HSE06@PBE predicts that AlGa5As6 in #6 (on the lattice of Ga5AlP6) has a computed band gap of 1.82 eV.
r²SCAN gives Hf3SrBa2O9 in #65 a computed band gap of 4.17 eV.
PBEsol gives Ni3Pd3FeMn in #47 (+2.4% uniaxial strain along [010]) a computed band gap of 0.00 eV.
r2SCANh gives Ga3As2Sb in P3m1 a computed band gap of 0.46 eV.
GW (G0W0@PBE) gives r-boron nitride a computed band gap of 5.69 eV. In the lab, it shows an optical gap of 5.95 eV (3-layer polytype, 8 K, micro-photoluminescence).
LDA predicts that Si2GeSn in #156 (+3% uniaxial strain along [11-20], other dimensions held) has a computed band gap of 0.00 eV.
PBEsol0 gives cubic antiperovskite PbCa3O (+1% uniaxial strain along [110]) a computed band gap of 0.34 eV.
LAK gives CuPt-ordered Ga2AsSb in #160 (-1.5% uniaxial strain along [0001]) (remark: doubtful: so small a gap may close between the k-points) a computed band gap of 0.06 eV. In experiments on unstrained GaAs0.5Sb0.5 (alloy, F-43m), the band gap is 0.81 eV.
r2SCAN+rVV10 predicts that PbSbAsO6 in #163 (+2.4% biaxial strain in the (0001) plane) has a computed band gap of 1.96 eV.
HSE03 predicts that Sc3BAlN5 in Cm has a computed band gap of 1.67 eV.
r2SCAN+D4 predicts that tellurium(II) bromide in #136 (at 2 GPa) has a computed band gap of 0.78 eV.
r²SCAN predicts that Al2CuRu in #67 (-1.2% uniaxial strain along [100]) has a computed band gap of 0.00 eV.